First-principles data

| compound | symmetry | observed | theory | result |
|---|---|---|---|---|
| Fe₄O₅ | #63 | - | r2SCAN+U shifted to the HSE06 gap | refractive index at 589 nm for light polarized along a 2.73; RI at 589 nm (along b) 2.10; n (E ∥ c, λ = 589 nm) 2.13 |
| C₁₈H₁₈Cl₂O | #2 | - | r2SCAN+rVV10 shifted to the HSE06 gap | index of refraction at 589 nm approximately perpendicular to the bc-plane 1.72; n(589 nm) at 19° from the b axis 1.77; n(589 nm) at 25° from c 1.89 |
| C₃HF₆KO₄S₂ | #15 | - | r2SCAN+rVV10 shifted to the HSE06 gap | index of refraction at 589 nm approximately perpendicular to the bc-plane 1.52; RI at 589 nm (along b) 1.58; n(589 nm) at 3° from c 1.64 |
| RbMg4Bi2Sb | P4/mmm | - | r2SCAN+rVV10 shifted to the HSE06 gap | ordinary refractive index at 589 nm 3.72; n (E ∥ c, λ = 589 nm) 3.96 |
| NASICON-type MnTi₄(PO₄)₆ | - | - | r2SCAN+U shifted to the HSE06 gap | ordinary refractive index at 589 nm 1.88; n (E ∥ c, λ = 589 nm) 1.87 |
| LiBaTaS₄ | #11 | - | r2SCAN+rVV10 shifted to the HSE06 gap | 589 nm refractive index along an indicatrix axis inclined at 30° to a 2.39; RI at 589 nm (along b) 2.44; n(589 nm) at 46° from c 2.52 |
| La₂MgMnSe₅ | #36 | - | r2SCAN shifted to the HSE06 gap | refractive index at 589 nm for light polarized along a 3.02; RI at 589 nm (along b) 3.02; n (E ∥ c, λ = 589 nm) 3.00 |
| buetschliite (K₂Ca(CO₃)₂) | - | refractive index = 1.605 (at 589 nm, in the basal plane), refractive index = 1.453 (at 589 nm, along c) | r2SCAN shifted to the HSE06 gap | ordinary refractive index at 589 nm 1.64; n (E ∥ c, λ = 589 nm) 1.49 |
| CsNp₃O₉ | #191 | - | r2SCAN shifted to the HSE06 gap | ordinary refractive index at 589 nm 2.34; n (E ∥ c, λ = 589 nm) 2.33 |
| C₉H₁₁BrN₂O₃ | #2 | - | r2SCAN+rVV10 shifted to the HSE06 gap | n(589 nm) at 28° from the b axis 1.57; 589 nm refractive index along an indicatrix axis inclined at 47° to a 1.80; n(589 nm) at 10° from c 1.92 |
| UZr₂S₆ | #162 | - | r2SCAN+rVV10 shifted to the HSE06 gap | ordinary refractive index at 589 nm 3.77; n (E ∥ c, λ = 589 nm) 2.41 |
| K₂HgF₆ | #164 | - | r2SCAN shifted to the HSE06 gap | ordinary refractive index at 589 nm 2.12; n (E ∥ c, λ = 589 nm) 1.79 |